DFT results

Task: estimate the r2SCAN result for VTaNbC3 (P4mm).
Answer: average volume per atom 10.6 Å³/atom

Task: estimate the LDA result for Ag3AuCu2Sn2 (Amm2).
Answer: average volume per atom 16.4 Å³/atom

Task: estimate the PET-MAD-S 1.6 (machine-learned potential) result for Rh2Zr3Cd (Fmmm) (remark: doubtful: it relaxed to a cell whose proportions differ from the given one's by over 8%).
Answer: average volume per atom 21.4 Å³/atom

Q: What does r2SCAN give for SrMg2AsP (P-3m1) ((2,2) superlattice)?
A: The average volume per atom is 24.1 Å³/atom.

Task: estimate the Hartree-Fock result for Hg4STe3 (P3m1).
Answer: average volume per atom 35.4 Å³/atom

Task: estimate the AM05 result for anticotunnite Li2O (-1% uniaxial strain parallel to [010]).
Answer: average volume per atom 7.8 Å³/atom
Experiment gives unstrained Li2O (Fm-3m) a volume of 8.23 Å³/atom (diffraction).

Q: What does r2SCAN give for InGaAl2P4 (Cm)?
A: The average volume per atom is 21.7 Å³/atom.

Q: What does PBEsol give for BaSrMg2Si2 (P4mm)?
A: The average volume per atom is 26.3 Å³/atom.

Q: What does HSE06 give for GaAlB2As3P (Pm)?
A: The average volume per atom is 17.6 Å³/atom.

Q: What does r2SCAN give for YScIn2N4 (I-4m2) (+3% (001) biaxial strain)?
A: The average volume per atom is 13.4 Å³/atom.

Q: What does PBEsol give for BaCa4Cd (P4/mmm) (+3% biaxial strain in the (001) plane)?
A: The average volume per atom is 39.5 Å³/atom.

Task: estimate the rVV10 result for Ga7AlSe8 (P3m1).
Answer: average volume per atom 25.7 Å³/atom

Task: estimate the r2SCAN result for CdHfF6 (Fm-3m).
Answer: average volume per atom 18.7 Å³/atom

Q: What does HSEsol give for Nd2BiO2 (I4/mmm)?
A: The average volume per atom is 21.9 Å³/atom.

Q: What does PBEsol give for Ba2Hg3Ga (Pmm2)?
A: The average volume per atom is 29.5 Å³/atom.

Q: What does HSE06 give for RuIrGeSi (P4mm)?
A: The average volume per atom is 13.3 Å³/atom.